DFT results

Crystal & Symmetry & System & Functional & Remark & Result & measured \\
\hline
(Ca, V)-codoped AlN in the rocksalt structure (4.17% and 2.08% of cation sites, respectively) & - & fully relaxed, single Al₄₅Ca₂VN₄₈ SQS & DFT (PBEsol) & not checked against measurements & unit-cell edge length a 4.087 Å & - \\
wurtzite-structure Al₀.₇₅Sc₀.₂₅N with 8.33% of its cation sites occupied by B & - & (0001) film, biaxial strain ε = -2%, one quasi-random cation arrangement in an Al₃₂Sc₁₂B₄N₄₈ cell & DFT (r2SCAN) & not checked against measurements & unit-cell edge length a 3.146 Å; c lattice parameter 5.061 Å & - \\
Zr₂InC MAX phase & - & - & DFT (r2SCAN) & - & lattice parameter along the a axis 3.363 Å; unit-cell parameter c 15.037 Å & a = 3.34, c = 14.91 Å (MAX phase) \\
Pt2CuIn & P4/mmm & - & RPBE & - & lattice parameter along the a axis 4.107 Å; unit-cell parameter c 3.8536 Å & - \\
perovskite-type SrHfO₃ with 1 Mg on the Hf sublattice and 1 vacancy on the O sublattice per 8 formula units & - & lowest-energy configuration found, zero stress, space group P1, pseudocubic axes with a ≤ b ≤ c & DFT (LDA) & not checked against measurements & unit-cell edge length a 4.023 Å; b-axis length 4.025 Å; unit cell parameter c 4.032 Å; V/Z 65.29 Å3; mean octahedron–anion–octahedron bond angle 156.3 degrees; max. cell-angle deviation from 90° 0.3 degrees & - \\
wurtzite AlN with Ca on 8.33% of the cation sites and Zr on 8.33% of the cation sites & - & (0001) film at -1% biaxial strain, one quasi-random Al40Ca4Zr4N48 cell & DFT (r2SCAN) & not checked against measurements & unit-cell edge length a 3.179 Å; c lattice parameter 5.096 Å & - \\
TiO₂ in the rutile structure with Al on 1 of the Ti sites and F on 1 of the O sites in 8 formula units & - & lowest-energy ordering identified, epitaxial (110) film strained biaxially by +2%, P1, parent rutile axes with a ≤ b & r2SCAN+rVV10 & not checked against measurements & unit-cell edge length a 4.590 Å; b-axis length 4.594 Å; unit cell parameter c 3.002 Å; V/Z 31.65 Å3; max. cell-angle deviation from 90° 0.9 degrees & - \\
SrTiO₃–BaZrO₃ perovskite superlattice with (001) orientation & - & 1 and 1 cation planes in turn, stress-free, space group Pc, pseudocubic axes a ≤ b & r2SCAN+rVV10 & not checked against measurements & unit-cell edge length a 4.068 Å; b-axis length 4.068 Å; unit cell parameter c 4.045 Å; V/Z 66.96 Å3; mean octahedron–anion–octahedron bond angle 167.3 degrees; max. cell-angle deviation from 90° 0.2 degrees & - \\
cubic rocksalt (B1) Zn₀.₆₇Mg₀.₃₃O doped with tin on 2.08% of the cation sites, charge-balanced by vacancies on 2.08% of the cation sites & - & fully relaxed, single Zn₃₀Mg₁₆SnO₄₈ SQS & DFT (r2SCAN) & not checked against measurements & unit-cell edge length a 4.254 Å & - \\
rock salt AlN with Zn on 4.17% of the cation sites and Si on 4.17% of the cation sites & - & stress-free, one quasi-random Al44Zn2Si2N48 cell & DFT (r2SCAN) & not checked against measurements & unit-cell edge length a 4.045 Å & - \\
polar orthorhombic (Pca21) HfO₂ with Er on 6.25% of the cation sites and compensating vacancies on 1.56% of the O sites & - & (001) film, biaxial strain ε = +2%, one quasi-random cation arrangement in a Hf₃₀Er₂O₆₃ cell & DFT (PBEsol) & not checked against measurements & unit-cell edge length a 5.345 Å; b-axis lattice constant 5.132 Å; c lattice parameter 5.009 Å & - \\
B:AlN (layered hexagonal, held planar, 16.7 cat.% B, full dopant columns along [0001]) & - & Al₄₀B₈N₄₈ supercell, zero stress & DFT (r2SCAN) & not checked against measurements & unit-cell edge length a 3.143 Å; c lattice parameter 4.309 Å & - \\
BaZrO₃ with the perovskite structure & - & (111) layer biaxially strained by +2%, R3̄c space group, pseudocubic axes a, b, c sorted from shortest to longest & DFT (PBEsol) & not checked against measurements & unit-cell edge length a 4.214 Å; b-axis length 4.214 Å; unit cell parameter c 4.214 Å; V/Z 74.75 Å3; mean octahedron–anion–octahedron bond angle 172.1 degrees; max. cell-angle deviation from 90° 1.3 degrees & - \\
polar orthorhombic (Pca21) ZrO₂ with Ga on 12.5% of the cation sites and compensating vacancies on 3.12% of the O sites & - & (001) film, biaxial strain ε = 0%, one quasi-random cation arrangement in a Zr₂₈Ga₄O₆₂ cell & r2SCAN+rVV10 & not checked against measurements; the polar phase is strongly distorted & unit-cell edge length a 5.262 Å; b-axis lattice constant 5.043 Å; c lattice parameter 5.078 Å & - \\
wurtzite-structure AlN with 33.3% of its cation sites occupied by In & - & (0001) film, biaxial strain ε = -3%, one quasi-random cation arrangement in an Al₃₂In₁₆N₄₈ cell & DFT (PBEsol) & not checked against measurements & unit-cell edge length a 3.149 Å; c lattice parameter 5.334 Å & - \\
(Na, Ga)-codoped ZnO in the rocksalt structure (25% and 25% of cation sites, respectively) & - & fully relaxed, single Zn₂₄Na₁₂Ga₁₂O₄₈ SQS & DFT (r2SCAN) & not checked against measurements & unit-cell edge length a 4.306 Å & - \\
Gd-doped zinc-blende AlN (41.7% of cations replaced) & - & fully relaxed, single Al₂₈Gd₂₀N₄₈ SQS & DFT (LDA) & not checked against measurements & unit-cell edge length a 4.695 Å & - \\
Sc-doped zinc-blende AlN (12.5% of cations replaced) & - & fully relaxed, single Al₄₂Sc₆N₄₈ SQS & DFT (LDA) & - & unit-cell edge length a 4.400 Å & - \\
wurtzite GaN with In on 16.7% of the cation sites & - & (0001) film at -2% biaxial strain, one quasi-random Ga40In8N48 cell & DFT (PBEsol) & not checked against measurements & unit-cell edge length a 3.176 Å; c lattice parameter 5.329 Å & - \\
Zn₀.₆₇Mg₀.₃₃O:Na (layered hexagonal, planarity enforced, Na = 4.17% of cations, compensating V_O = 2.08% of O sites) & - & fully relaxed, single Zn₃₀Mg₁₆Na₂O₄₇ SQS & DFT (LDA) & not checked against measurements & unit-cell edge length a 3.427 Å; c lattice parameter 4.286 Å & - \\
rock salt Al0.67Sc0.33N with Mg on 8.33% of the cation sites and Ti on 8.33% of the cation sites & - & stress-free, one quasi-random Al24Sc16Ti4Mg4N48 cell & DFT (PBEsol) & not checked against measurements & unit-cell edge length a 4.245 Å & - \\
wurtzite-structure GaN with 33.3% of its cation sites occupied by Er & - & fully relaxed, single Ga₃₂Er₁₆N₄₈ SQS & r2SCAN+rVV10 & not checked against measurements & unit-cell edge length a 3.383 Å; c lattice parameter 5.287 Å & - \\
Rh2 Si1 & Pnma & - & RPBE & - & lattice parameter along the a axis 5.5297 Å; cell length b 3.9773 Å; unit-cell parameter c 7.4527 Å & a = 5.41, b = 3.93, c = 7.38 Å (X-ray diffraction, on the paper's own axes) \\
Al,F-codoped polar orthorhombic Hf₀.₅Zr₀.₅O₂ (Pca2₁) with Al on 3.12% of cation sites and F on 1.56% of anion sites & - & fully relaxed, single Zr₁₆Hf₁₅AlO₆₃F SQS & DFT (LDA) & not checked against measurements & unit-cell edge length a 5.199 Å; b-axis lattice constant 4.987 Å; c lattice parameter 5.012 Å & - \\
the 180° domain wall on (21-30) in wurtzite Al0.796Sc0.204N & - & an IDB* with a kink every 2½ cells, whose step moves those kinks, one random arrangement of 216 sites & r2SCAN+rVV10 & - & a (single domain) 3.195 Å; c-axis lattice constant of the single-domain state 5.014 Å & - \\
Pt5AgP & P4/mmm & - & DFT (r2SCAN) & the lattice has imaginary phonons at 295 K in one or more functionals & lattice parameter along the a axis 3.917 Å; unit-cell parameter c 7.076 Å & - \\
layered hexagonal (held flat) GaN with Zn on 33.3% of the cation sites and Ta on 16.7% of the cation sites & - & stress-free, one quasi-random Ga24Zn16Ta8N48 cell & DFT (r2SCAN) & not checked against measurements & unit-cell edge length a 3.384 Å; c lattice parameter 4.707 Å & - \\
wz-AlN:Ca,Zr with 8.33% Ca and 8.33% Zr as percentages of all cation sites & - & fully relaxed, single Al₄₀Ca₄Zr₄N₄₈ SQS & DFT (r2SCAN) & not checked against measurements & unit-cell edge length a 3.211 Å; c lattice parameter 5.057 Å & - \\
Ag1 Pt5 Si1 & P4/mmm & - & DFT (r2SCAN) & - & lattice parameter along the a axis 3.9267 Å; unit-cell parameter c 7.0984 Å & - \\
polar orthorhombic (Pca21) Hf₀.₅Zr₀.₅O₂ with In on 18.8% of the cation sites and compensating vacancies on 4.69% of the O sites & - & fully relaxed, single Hf₁₃Zr₁₃In₆O₆₁ SQS & DFT (r2SCAN) & not checked against measurements; the polar phase is strongly distorted; a more distorted form of the stress-free polar phase is lower & unit-cell edge length a 5.221 Å; b-axis lattice constant 5.094 Å; c lattice parameter 5.106 Å & - \\
B2 CaCd & Pm3̄m & - & DFT (r2SCAN) & - & lattice parameter along the a axis 3.818 Å & a = 3.83 Å (bcc) \\
planar-constrained hexagonal h-Al₀.₆₇Sc₀.₃₃N with 16.7% of the cations replaced by Ga & - & wz (0001) in-plane lattice, ε_∥ = +1%, 1 SQS, Al₂₄Sc₁₆Ga₈N₄₈ & r2SCAN+rVV10 & not checked against measurements & unit-cell edge length a 3.302 Å; c lattice parameter 4.521 Å & - \\